Calculated properties

## CuInSiTe4 (space group I-4)
the study of doping limits (r²SCAN, against HSE06's band edges) results
n-type doping limit below the conduction-band bottom: 0.95 eV
p-type doping limit above the valence-band top: 0.30 eV
higher doping limit: 0.95 eV

## C4H10N2S (space group P21/c)
r²SCAN+rVV10 results
volume: 9 Å³/atom
measured: volume 9.21 Å³/atom (100 K, diffraction)